Al2AsSb [P3m1], (11-20) face, 10.4 Å film
functional: DFT-LDA
ionization potential: 5.22 eV

In3AuBa [I4mm]
functional: GGA-PBEsol
density of states within about 0.2 eV of the Fermi level: 0.406 states/eV per atom

BaGe7P12 [R-3]
functional: SevenNet-l3i5 (machine-learned potential)
energy of formation: -0.19 eV per atom

Nb2TaCN2 [P3m1], neutral vacant carbon site (site 1 of 2), 48-atom cell
functional: r²SCAN
mean outward shift of the defect site's first shell of neighbours: 0.018 Å
largest shift of a host atom: 0.040 Å

ZnAg4La [F-43m]
functional: r²SCAN
density of states within about 0.4 eV of the Fermi level: 0.440 states/eV per atom

NiY2Ge3 [P6/mmm], iron-on-nickel substitution, 1 in 4
functional: r²SCAN
substitution energy: 1.39 eV

Al2Zn2Au5 [C2/m], (0 1 0) face, 8.7 Å film
functional: BLYP
work function: 4.10 eV

Pd3Mo [R-3m], (11-20) face, 8.2 Å film
functional: vdW-DF-cx
work function: 4.54 eV

Pt2AgSe4 [I41/amd], Pd substituting for Pt, 1 in 8
functional: GGA-PBEsol
substitution energy: 0.05 eV

cementite (Fe3C) [Pnma]
functional: SevenNet-0 (machine-learned potential)
volume: 9.5 Å³ per atom
lab value: volume = 9.70 Å³/atom (320 K, diffraction)

Nb4TaCN4 [I4mm], (1 1 0) face, 4.4 Å film
functional: GGA-PBEsol
work function: 3.37 eV

PtSnO4 [Cmmm], (1 0 0) face, 9.8 Å film
functional: HSE
electron affinity: 7.46 eV

L12 NbRu3 [Pm-3m], Co substituting for Ru, 16.7% Co
functional: DFT-LDA
density of states within about 0.4 eV of the Fermi level: 1.075 states/eV per atom

Mo12IrNiAl2 [Pmm2], neutral N interstitial, 32-atom cell
functional: r2SCAN+SOC
density of states within about 0.4 eV of the Fermi level: 0.692 states/eV per atom

Au4Al3 [I4/mmm], neutral C interstitial, 35-atom cell, from the pure elements
functional: r²SCAN
defect formation energy: 2.03 eV

Pt3Sn2SSe9 [P3m1], neutral vacant selenium site (site 7 of 9), 45-atom cell
functional: rVV10
density of states within about 0.4 eV of the Fermi level: 0.215 states/eV per atom

Rh2Cr, (010)-oriented film, about 14 Å thick ({10-10} on the underlying hexagonal axes), with Ir for the outermost Rh
functional: HSE
work function: 5.60 eV

Al3La3Si [Imm2]
functional: PET-MAD-S 1.6 (machine-learned potential)
volume: 26.5 Å³ per atom

IrMg3Ca2 [P6_3/mmc], sodium-on-calcium substitution, 1 in 12
functional: r2SCAN+D3(BJ)-ATM+SOC
density of states within about 0.4 eV of the Fermi level: 0.546 states/eV per atom

GaFeCsF6 [P312], (11-20) face, 5.4 Å film
functional: r²SCAN
remark: doubtful: the result may have an error that comes from the set-up or the analysis
largest spin moment on one atom: 3.383 μB

AgKF3 [Pnma], (1 0 0) face, 12.3 Å film
functional: r2SCAN+SOC
density of states within about 0.2 eV of the Fermi level: 0.240 states/eV per atom

In6La5Sr [Immm]
functional: MACE-MPA-0 (machine-learned potential)
energy of formation: -0.50 eV per atom

CuYSi3 [P2/m], (1 0 0) face, 7.9 Å film
functional: OFR2
work function: 4.07 eV

CuAg2Mg [Fm-3m], (1 1 0) face, 8.9 Å film
functional: r²SCAN
density of states within about 0.2 eV of the Fermi level: 0.383 states/eV per atom

Ag3CuSb4S8 [Pm]
functional: PET-MAD-S 1.6 (machine-learned potential)
volume: 23.2 Å³ per atom

Bi2Ni3Se2 [I2_13], tellurium-on-selenium substitution, 1 in 8
functional: OFR2
density of states within about 0.4 eV of the Fermi level: 0.369 states/eV per atom

La6GaSb2 [P-62m], (10-10) surface, 14.7 Å film
functional: HSE
remark: doubtful: it includes the strain energy of another functional's geometry
surface energy: 0.74 J/m²

Ga2In3ZnRh8Ti2 [I4/mmm]
functional: r²SCAN
energy of formation: -0.69 eV per atom

HfZr3Ni4Ga2Sb2 [C2]
functional: GGA-PBEsol
remark: doubtful
mean electron mass: 0.56 electron masses

Ta2O5 [Pmmn], Zr substituting for Ta, 12.5% Zr
functional: GGA-PBEsol
remark: doubtful: the moment doesn't fit the electron count, so bands are partly filled on this k-mesh
net spin moment of the cell: 0.728 μB
largest spin moment on one atom: 0.135 μB

PtPd5B4 [C2]
functional: HSE
volume: 11.9 Å³ per atom

CdI2-type SiS2, isolated sheet, 2 layers
functional: DFT-LDA
ionization potential: 6.52 eV